GGA-PBEsol gives NaCl-type silver monoiodide a mass density of 7.225 g/cc, an average nearest-neighbor distance ⟨d_NN⟩ of 2.999 angstrom, a lattice parameter a of 5.999 angstrom and an average distance from the I site to its 6 nearest neighbors of 2.999 angstrom. Experimentally, AgI (iodyrite, P63mc) has a density of 5.68 g/cm³.
GGA-PBEsol gives TaNbP2 [Imm2, no. 44] (biaxially strained by -2% in the (010) plane) a lowest zone-center optical phonon frequency (negative if imaginary) of 170.2 cm⁻¹.
GGA-PBE predicts that anti-Ruddlesden-Popper Sr4Sb2O has an elastic stiffness c13 of 22.22 GPa, an elastic stiffness c33 of 72.33 GPa, an elastic stiffness c44 of 23.88 GPa, a Poisson's ratio (Voigt–Reuss–Hill average) of 0.226, a longitudinal sound velocity v_l (polycrystalline) of 4.102 km s⁻¹ and a transverse sound velocity v_t of the polycrystalline aggregate of 2.439 km s⁻¹.
r²SCAN predicts that Pb6C5Ge [P3m1, no. 156] has an electronic density of states near the Fermi level (within about 0.4 eV) of 0.158 states/eV per atom.
optB86b-vdW gives body-centered cubic elemental tantalum a bulk modulus of 206 GPa. When it is measured, the bulk modulus is 194.2 GPa (shock wave).
DFT-LDA predicts that gamma-MoC [P-6m2] (+0.5% uniaxial strain along [0001]) has a lowest zone-center optical phonon frequency (negative if imaginary) of 551.3 cm⁻¹.
PBE+D3 predicts that LiZnN [F-43m] (-0.8% biaxial strain in the (110) plane) has an atomic volume of 9.5 Å^3/atom. Experimentally, unstrained LiZnN (F-43m) has a volume of 9.67 Å³/atom (diffraction).
revPBE gives Hf3Al3C5 [P6_3/mmc, no. 194] (biaxially strained by +1% in the (0001) plane) an electronic density of states near the Fermi level (within about 0.4 eV) of 0.085 states/eV per atom.
GGA-PBEsol predicts that FePd3B4 [Cm] has a calculated bandgap energy of 0.00 eV.
GGA-PBEsol gives NaYBi6 [P4/mmm, no. 123] a lattice parameter a of 4.818 angstrom, a c lattice constant of 9.987 angstrom, a mass density of 9.782 g/cc, an average nearest-neighbor distance ⟨d_NN⟩ of 3.407 angstrom, a minimum distance from Na to its nearest neighbors of 3.407 angstrom and a distance from Na to its farthest first-shell neighbor of 3.482 angstrom.
LAK gives cubic perovskite barium zirconium oxide a formation energy per atom of -3.67 eV/atom. In the lab, it shows a formation enthalpy of -423.2 kcal/mol (298 K).
GFN1-xTB (tight binding) gives Al8PAs7 [Pm, no. 6] a Hill-averaged shear modulus G_H of 28.77 GPa, a Hill-averaged Young's modulus of 75.66 GPa, a Poisson's ratio (Voigt–Reuss–Hill average) of 0.315, a H_V (empirical estimate) of 4.344 GPa, a longitudinal sound velocity v_l (polycrystalline) of 5.364 km s⁻¹ and a transverse sound velocity v_t of the polycrystalline aggregate of 2.787 km s⁻¹.
DFT-LDA gives Mg2La [P63/mmc] an electronic density of states near the Fermi level (within about 0.2 eV) of 0.964 states/eV per atom.
GGA-PBEsol predicts that Zr2Ag [I4/mmm, no. 139] has an in-plane ρ_0 × λ (⊥ c) of 14.63 10⁻¹⁶ Ω m² and a bulk resistivity × MFP, c direction of 12.36 10⁻¹⁶ Ω m².
GGA-PBE gives CdIn2Se2Te2 [Aem2, no. 39] a relative energy E_rel (reference: C2 ordering) of 9.148 meV per atom.
GGA-PBEsol gives a 2D sheet of FeS (iron monosulfide) a lattice parameter a of 3.554 angstrom, an average nearest-neighbor distance ⟨d_NN⟩ of 2.156 angstrom, a vertical height h between the lowest and highest atoms of 2.442 angstrom, a minimum distance from S to its nearest neighbors of 2.156 angstrom and a distance from S to its farthest first-shell neighbor of 2.156 angstrom.
DFT-LDA predicts that bcc elemental iron [Im-3m, no. 229] has an electronic density of states near the Fermi level (within about 0.2 eV) of 0.989 states/eV per atom, a ⟨v_F⟩ of 4.252 10⁵ m/s, a spin polarization around the Fermi energy of 35.66 %, a Hill-averaged shear modulus G_H of 118.6 GPa, a Hill-averaged Young's modulus of 307.6 GPa and an elastic stiffness c11 of 357.4 GPa. Measurements on it find a shear modulus of 82 GPa (polycrystal, electrolytic), a Young's modulus of 207 GPa (annealed) and a C11 of 233.1 GPa (single crystal, 300 K).
r²SCAN predicts that HfMoN2 [P-3m1, no. 164] (remark: doubtful) has a ⟨v_F⟩ of 3.573 10⁵ m/s.
PET-OMat-S (machine-learned potential) predicts that MgLiSn [F-43m, no. 216] has an atomic volume of 21.9 Å^3/atom.
GGA-PBEsol gives CdZnS2 [R3m, no. 160] (biaxially strained by -1% in the (10-10) plane) (remark: without LO-TO splitting) an ω_max(Γ) of 330 cm⁻¹.
GGA-PBEsol gives LiBTe2 [R3m, no. 160] an atomic volume of 23.5 Å^3/atom.
GGA-PBEsol gives Ga2InAsSb2 [I-4m2, no. 119] a formation energy per atom of 0.05 eV/atom.
SevenNet-0 (machine-learned potential) predicts that AgY3S3TeSe [P-6, no. 174] has a formation energy per atom of -1.20 eV/atom.
SevenNet-0 (machine-learned potential) gives TiSi5C6 [P3m1, no. 156] an atomic volume of 10.9 Å^3/atom.
rev-vdW-DF2 predicts that InGaS3 [C2/m, no. 12] (+1% biaxial strain in (001), no Poisson relaxation) has an electron effective mass of 0.11 mₑ.
GGA-PBEsol predicts that Cu2TlSe2 [I4/mmm, no. 139] (+3% uniaxial deformation along [100], cell otherwise fixed) has an electronic density of states near the Fermi level (within about 0.2 eV) of 0.479 states/eV per atom, a strain energy of 3.896 meV per atom and a stress along the uniaxial loading direction (positive for tension) of 2.240 GPa.
MACE-MPA-0 (machine-learned potential) predicts that MoCrO4 [Cmm2] (+1% uniaxial strain along [100]) (remark: doubtful: it relaxed to a cell whose proportions differ from the given one's by over 8%) has an atomic volume of 11.2 Å^3/atom.
SCAN gives NiMnSb [I-4m2, no. 119] (remark: not the ground state; doubtful: it includes the strain energy of another functional's geometry) a formation energy per atom of -0.33 eV/atom.
DFT-LDA predicts that a 2D sheet of H2FeO2 (-1% equibiaxial in-plane strain) (remark: without LO-TO splitting) has an ω_max(Γ) of 3566 cm⁻¹.
Tersoff (force field) predicts that GeSi7 [Pm, no. 6] (uniaxial [001] strain of +2.4%) has a lowest zone-center optical phonon frequency (negative if imaginary) of 136.4 cm⁻¹.
DFT-LDA predicts that Ge3C [P-3m1, no. 164] has a formation energy per atom of 0.56 eV/atom.
GGA-PBE gives BeZnSi2P4 [I-4, no. 82] (at p = 4 GPa) a lattice parameter a of 5.194 angstrom, a c lattice constant of 10.28 angstrom, a mass density of 3.049 g/cc, an average nearest-neighbor distance ⟨d_NN⟩ of 2.201 angstrom and an average distance from the Zn site to its 4 nearest neighbors of 2.321 angstrom.